monoclinic ZrO2 [P21/c, monoclinic], (001)-oriented surface, 5.2 Å thick
functional: PBE
calculated band gap: 4.00 eV
experiment: bulk ZrO2 (P21/c): band gap = 5.5 eV

AlSb, thin film exposing the (100) face, around 14 angstroms thick, outermost antimony swapped out for arsenic
functional: r2SCAN+rVV10
calculated band gap: 0.00 eV

wurtzite ZnO, (10-10)-oriented surface, 11.2 Å thick
functional: HSE06
calculated band gap: 2.49 eV
experiment: bulk ZnO (wurtzite, P63mc): band gap = 3.37 eV

Al2Ga3InP6 [P1, triclinic]
functional: PBE
calculated band gap: 1.63 eV

WMo2C3 [P-6m2], (11-20) surface, 7.2 Å film
functional: PBE
calculated band gap: 0.00 eV

TiZrSr2O6 [I4/m, tetragonal], (100)-oriented surface, 5.6 Å thick
functional: PBEsol
calculated band gap: 3.63 eV

ScInN2 [R-3m], (11-20) surface, 8.1 Å film
functional: PBEsol
calculated band gap: 0.00 eV

MoSi2-type ZnTi2, (001)-oriented surface, 21.4 Å thick
functional: r2SCAN
calculated band gap: 0.00 eV

As3P [R-3m, rhombohedral], (10-11)-oriented surface, 16.2 Å thick
functional: HSEsol
calculated band gap: 0.00 eV

ordered Cd0.5Hg0.5Br2 [C2/m, monoclinic], two-dimensional (2D) nanosheet, 2 layers thick
functional: HSE06@PBE
calculated band gap: 3.12 eV

TiSiO4 [Cmmm, orthorhombic], (100)-oriented surface, 12.6 Å thick
functional: BLYP
calculated band gap: 1.36 eV

ordered AlP0.5As0.5 [R3m, rhombohedral], (11-20)-oriented surface, 11.8 Å thick
functional: PBE
calculated band gap: 1.11 eV